Simulation summary

At the HSE level, tetragonal WCuRbO4 in #82 (-1.5% isotropic strain within the (001) plane) shows a unit-cell parameter a of 5.826 angstrom, a c-axis lattice parameter of 8.006 angstrom, a ρ of 4.849 g cm⁻³, an avg. NN distance r_NN of 1.985 angstrom, a minimum distance from Rb to its nearest neighbors of 2.931 angstrom and a longest center-to-vertex distance in the Rb coordination polyhedron of 3.310 angstrom. According to r²SCAN, tetragonal NiIr in #141 has a unit-cell parameter a of 3.633 angstrom, a c-axis lattice parameter of 7.496 angstrom, a ρ of 16.84 g cm⁻³ and an avg. NN distance r_NN of 2.569 angstrom. At the r2SCAN+rVV10 level, monoclinic MoV2SeTe5 in #8 shows a unit-cell parameter a of 6.149 angstrom, a b lattice parameter of 10.61 angstrom, a c-axis lattice parameter of 7.206 angstrom, a ρ of 6.721 g cm⁻³, an avg. NN distance r_NN of 2.619 angstrom and a ∠(a, c) of the conventional cell of 106.0 deg. At the HSE level, monoclinic ordered Ge0.375Sn0.375Si0.25 in #8 (+1% isotropic strain within the (001) plane) shows a unit-cell parameter a of 8.478 angstrom, a b lattice parameter of 8.487 angstrom, a c-axis lattice parameter of 7.249 angstrom, a ρ of 4.939 g cm⁻³, an avg. NN distance r_NN of 2.488 angstrom and a minimum distance from Si to its nearest neighbors of 2.386 angstrom. At the r²SCAN level, tetragonal Pd3Sc2Y in #123 shows a unit-cell parameter a of 3.343 angstrom, a c-axis lattice parameter of 10.22 angstrom, a ρ of 7.237 g cm⁻³, an avg. NN distance r_NN of 2.869 angstrom, a minimum distance from Sc to its nearest neighbors of 2.820 angstrom and a longest center-to-vertex distance in the Sc coordination polyhedron of 2.876 angstrom. According to r²SCAN, orthorhombic Cr2MoTiN4 in #25 (external pressure of 4.5 GPa) has a unit-cell parameter a of 2.963 angstrom, a b lattice parameter of 4.188 angstrom, a c-axis lattice parameter of 6.018 angstrom, a ρ of 6.756 g cm⁻³, an avg. NN distance r_NN of 2.071 angstrom and a Mo-site bond length averaged over the 6 nearest neighbours of 2.150 angstrom. According to r²SCAN, tetragonal Al4GaP4As in #82 has a unit-cell parameter a of 8.710 angstrom, a c-axis lattice parameter of 5.508 angstrom, a ρ of 2.992 g cm⁻³ and an avg. NN distance r_NN of 2.376 angstrom. At the GGA-PBEsol level, tetragonal Al3Cu8CoTi4 in #123 (-0.8% isotropic strain within the (001) plane) shows a unit-cell parameter a of 2.851 angstrom, a c-axis lattice parameter of 25.70 angstrom, a ρ of 6.673 g cm⁻³, an avg. NN distance r_NN of 2.537 angstrom, a minimum distance from Ti to its nearest neighbors of 2.624 angstrom and a longest center-to-vertex distance in the Ti coordination polyhedron of 3.276 angstrom. According to r2SCAN+D3(BJ), tetragonal ZnSeO4 (zinc selenate) in #88 has a unit-cell parameter a of 4.489 angstrom, a ρ of 5.037 g cm⁻³, an avg. NN distance r_NN of 1.718 angstrom, a minimum distance from Zn to its nearest neighbors of 2.004 angstrom and a longest center-to-vertex distance in the Zn coordination polyhedron of 2.004 angstrom. According to r²SCAN, SnGe4Si7 in P3m1 (+3% biaxial strain in the (0001) plane) has a unit-cell parameter a of 4.076 angstrom, a c-axis lattice parameter of 19.27 angstrom, a ρ of 3.628 g cm⁻³, an avg. NN distance r_NN of 2.414 angstrom, a minimum distance from Sn to its nearest neighbors of 2.561 angstrom and a longest center-to-vertex distance in the Sn coordination polyhedron of 2.602 angstrom. At the r²SCAN level, Ir2Ni2Ge3Si in Pm (+3% biaxial strain in the (010) plane) shows a unit-cell parameter a of 5.402 angstrom, a b lattice parameter of 3.424 angstrom, a c-axis lattice parameter of 6.328 angstrom, a ρ of 10.61 g cm⁻³, an avg. NN distance r_NN of 2.411 angstrom and a minimum distance from Si to its nearest neighbors of 2.389 angstrom. At the r²SCAN level, Sn4Si9C in Cm shows a unit-cell parameter a of 17.01 angstrom, a b lattice parameter of 3.911 angstrom, a c-axis lattice parameter of 9.812 angstrom, a ρ of 4.043 g cm⁻³, an avg. NN distance r_NN of 2.303 angstrom and a ∠(a, c) of the conventional cell of 111.4 deg. According to r²SCAN, trigonal Sn6CuAu3Ni2 in #162 (-0.5% isotropic strain within the (0001) plane) has a unit-cell parameter a of 7.159 angstrom, a c-axis lattice parameter of 5.344 angstrom, a ρ of 10.39 g cm⁻³, an avg. NN distance r_NN of 2.643 angstrom, a minimum distance from Au to its nearest neighbors of 2.672 angstrom and a longest center-to-vertex distance in the Au coordination polyhedron of 2.868 angstrom. At the r2SCAN+D3(BJ) level, PtNO2F6 in Cmmm shows a unit-cell parameter a of 6.538 angstrom, a b lattice parameter of 6.876 angstrom, a c-axis lattice parameter of 5.538 angstrom, a ρ of 4.736 g cm⁻³ and an avg. NN distance r_NN of 1.672 angstrom. According to GGA-PBEsol, monoclinic ordered Cd0.125Hg0.875Te in #12 (external pressure of 0.5 GPa) has a unit-cell parameter a of 27.77 angstrom, a b lattice parameter of 4.236 angstrom, a c-axis lattice parameter of 7.353 angstrom, a ρ of 9.781 g cm⁻³, an avg. NN distance r_NN of 2.987 angstrom and a minimum distance from Hg to its nearest neighbors of 2.989 angstrom. At the HSE level, tetragonal Sr3AsClBr2 in #123 (+0.5% isotropic strain within the (001) plane) shows a unit-cell parameter a of 6.206 angstrom, a c-axis lattice parameter of 6.275 angstrom, a ρ of 3.663 g cm⁻³, an avg. NN distance r_NN of 3.103 angstrom, a minimum distance from Cl to its nearest neighbors of 3.103 angstrom and a longest center-to-vertex distance in the Cl coordination polyhedron of 3.103 angstrom. At the r2SCAN+rVV10 level, monoclinic Mo2W2Se3Te5 in #8 (external pressure of 2 GPa) shows a unit-cell parameter a of 27.54 angstrom, a b lattice parameter of 3.429 angstrom, a c-axis lattice parameter of 5.936 angstrom, a ρ of 8.701 g cm⁻³, an avg. NN distance r_NN of 2.606 angstrom and a minimum distance from Mo to its nearest neighbors of 2.542 angstrom. At the GGA-PBEsol level, cubic tantalum carbide shows a unit-cell parameter a of 4.443 angstrom, a ρ of 14.61 g cm⁻³ and an avg. NN distance r_NN of 2.222 angstrom. Measurements on it find a = 4.454 Å (NaCl type, powder, 300 K, X-ray diffraction) and a density of 14.5 g/cm³ (NaCl type, X-ray density). According to r²SCAN, monoclinic Ga6PAs5 in #8 (-1% isotropic strain within the (010) plane) has a unit-cell parameter a of 6.825 angstrom, a b lattice parameter of 12.01 angstrom, a c-axis lattice parameter of 6.824 angstrom, a ρ of 5.190 g cm⁻³, an avg. NN distance r_NN of 2.401 angstrom and a minimum distance from P to its nearest neighbors of 2.362 angstrom. According to r2SCAN+D3(BJ), tetragonal CO2 (carbon dioxide) in #136 has a unit-cell parameter a of 4.198 angstrom, a c-axis lattice parameter of 4.608 angstrom, a ρ of 1.800 g cm⁻³ and an avg. NN distance r_NN of 1.167 angstrom. When CO2 (solid, Pa-3) is measured, the density is 1.53 g/cm³. At the HSE level, rutile tin dioxide in #136 (under uniaxial strain of +1.6% in the [110] direction) shows a unit-cell parameter a of 4.798 angstrom, a c-axis lattice parameter of 3.170 angstrom, a ρ of 6.860 g cm⁻³, an avg. NN distance r_NN of 2.059 angstrom, a minimum distance from O to its nearest neighbors of 2.053 angstrom and a longest center-to-vertex distance in the O coordination polyhedron of 2.092 angstrom. When unstrained SnO2 (tetragonal, P42/mnm) is measured, a = 4.738, c = 3.187 Å and the density is 6950 kg/m³ (293 K). According to r²SCAN, tetragonal Ru4MoTi5 in #123 has a unit-cell parameter a of 3.073 angstrom, a c-axis lattice parameter of 15.54 angstrom, a ρ of 8.368 g cm⁻³, an avg. NN distance r_NN of 2.660 angstrom, a minimum distance from Ru to its nearest neighbors of 2.642 angstrom and a longest center-to-vertex distance in the Ru coordination polyhedron of 2.682 angstrom. At the r²SCAN level, tetragonal IrBa2O4 in #139 (+2% isotropic strain within the (001) plane) shows a unit-cell parameter a of 4.090 angstrom, a c-axis lattice parameter of 13.20 angstrom, a ρ of 7.987 g cm⁻³, an avg. NN distance r_NN of 2.217 angstrom, a minimum distance from Ba to its nearest neighbors of 2.647 angstrom and a longest center-to-vertex distance in the Ba coordination polyhedron of 2.895 angstrom. When unstrained IrBa2O4 (K2NiF4-type layered perovskite, tetragonal, I4/mmm) is measured, a = 4.03, c = 13.333 Å. At the r²SCAN level, orthorhombic NiVSi in #62 (under uniaxial strain of +1.2% in the [001] direction) shows a unit-cell parameter a of 5.980 angstrom, a b lattice parameter of 3.460 angstrom, a c-axis lattice parameter of 6.970 angstrom, a ρ of 6.343 g cm⁻³, an avg. NN distance r_NN of 2.334 angstrom and a minimum distance from Si to its nearest neighbors of 2.249 angstrom. Experimentally, NiVSi (Pnma) has a = 5.956 Å (powder, Guinier X-ray diffraction, on the paper's own axes).